First-principles data

When tin(II) chloride fluoride (SnClF) (Pnma, No. 62) is calculated with HSE06, the calculated energy band gap is 3.85 eV. When CaCO3 (Ama2) is calculated with PBE0, the calculated energy band gap is 7.43 eV. When PbBr2 (Fm-3m) is calculated with r²SCAN+rVV10, the calculated energy band gap is 3.10 eV. When PbBr2 (Pnma) is measured, the band gap is 4.1 eV (8 K, two-photon excitation spectroscopy). We ran PBE on ZnLi₇Si (P3̄m1, No. 164) and found that its calculated energy band gap is 0.00 eV. We ran HSEsol on SrBaO₂ (I4₁/amd, No. 141) and found that its calculated energy band gap is 3.60 eV. We ran r2SCAN on corderoite (Hg₃S₂Cl₂) (I2₁3, No. 199) and found that its calculated energy band gap is 2.45 eV. Experiment gives it a band gap of 2.56 eV (indirect). We ran HSE06+D3 on Be₂Cu₃I₇ (C2, No. 5) (NM calculation) and found that its calculated energy band gap is 3.67 eV. When bismuth oxyselenide (Bi₂O₂Se) (C2/m, No. 12) is calculated with HSE06+D3, the calculated energy band gap is 1.46 eV. When lanthanum hafnium oxynitride (LaHfO₂N) (I2₁2₁2₁, No. 24) is calculated with HSE06, the calculated energy band gap is 3.55 eV. In the lab, LaHfO2N (Pnma) shows a band gap of 3.35 eV. We ran HSE06 on SrSe15O31 (Pm) and found that its calculated energy band gap is 4.53 eV. When TiKBr₅ (R32, No. 155) is calculated with HSE06, the calculated energy band gap is 2.88 eV. We ran HSE06 on FeZn₃Se₃S (Pmm2, No. 25) and found that its calculated energy band gap is 2.47 eV.